[PET-OMat-S (machine-learned potential)] Al6PSb5 (Pmmm): volume per atom = 21.3 Å^3/atom
[MACE-MPA-0 (machine-learned potential)] MgPd2Zn (Fm-3m): volume per atom = 15.2 Å^3/atom
[r2SCAN] scheelite-type YVO4 (I41/a, tetragonal): volume per atom = 11.8 Å^3/atom; vs experiment: YVO4 (I41/amd): volume = 13.28 Å³/atom (diffraction)
[PET-OMat-S (machine-learned potential)] hexagonal VSe (P63/mmc, hexagonal), under biaxial strain of -2% in the (0001) plane (remark: not the ground state): volume per atom = 17.5 Å^3/atom; vs experiment: unstrained VSe (P63/mmc): volume = 16.59 Å³/atom (diffraction)
[PBEsol] tetragonal SbAlPAs (I41md, tetragonal): volume per atom = 20.0 Å^3/atom
[PBEsol] tetragonal Ag4NpO5 (I4/m, tetragonal): volume per atom = 14.1 Å^3/atom
[HSE12s] rock-salt NpS (remark: doubtful: the cells may be in different spin or electronic states, so their differences needn't come from the stated change): volume per atom = 20.9 Å^3/atom
[PBEsol] trigonal Hf2Zr3N4 (P-3m1, trigonal), under biaxial strain of +3% in the (0001) plane: volume per atom = 13.3 Å^3/atom
[r2SCAN] Sr2MgH6 (P-3m1), +2% uniaxial strain along [11-20]: volume per atom = 12.2 Å^3/atom
[PBEsol] tetragonal Ru4AgPt3Al8 (I4/mmm, tetragonal): volume per atom = 13.7 Å^3/atom
[rev-vdW-DF2] orthorhombic CClN (Pmmn, orthorhombic): volume per atom = 19.5 Å^3/atom; vs experiment: volume = 21.63 Å³/atom (diffraction)
[LDA] tetragonal AgAlGeSe4 (I-4, tetragonal): volume per atom = 23.9 Å^3/atom
[r2SCAN] monoclinic Na6Fe2O5 (Cm, monoclinic): volume per atom = 14.7 Å^3/atom
[PET-OMAD-S (machine-learned potential)] tetragonal IrPdGe (P4/nmm, tetragonal), under biaxial strain of +2% in the (100) plane: volume per atom = 15.6 Å^3/atom
[MS2] beta1-Ni3Si, under biaxial strain of -2% in the (110) plane: volume per atom = 10.0 Å^3/atom
[PBEsol] YRuPO (P4/nmm), +1% biaxial strain in the (001) plane: volume per atom = 15.3 Å^3/atom
[PBEsol] Sc2Pt8P (P4/mmm), at 1.5 GPa: volume per atom = 15.2 Å^3/atom
[LDA] NaCuHgSiS4 (I-4): volume per atom = 20.5 Å^3/atom
[PET-MAD-S 1.6 (machine-learned potential)] K2Se5 (C2/m): volume per atom = 29.4 Å^3/atom
[PBEsol] tetragonal VMn2Sn (P4/mmm, tetragonal) (remark: doubtful): volume per atom = 13.8 Å^3/atom
[r2SCAN] monoclinic Mg3Zn3S2Se4 (Cm, monoclinic): volume per atom = 23.3 Å^3/atom
[PET-OMat-S (machine-learned potential)] orthorhombic ZnNi5 (Cmmm, orthorhombic): volume per atom = 11.1 Å^3/atom
[r2SCAN] HfV2Ta6C6 (Immm), -3.6% biaxial strain in the (010) plane: volume per atom = 12.1 Å^3/atom
[r2SCAN] orthorhombic Fe3Co3Ni2 (Fmmm, orthorhombic) (remark: doubtful: it relaxed to a cell whose proportions differ from the given one's by over 8%): volume per atom = 11.3 Å^3/atom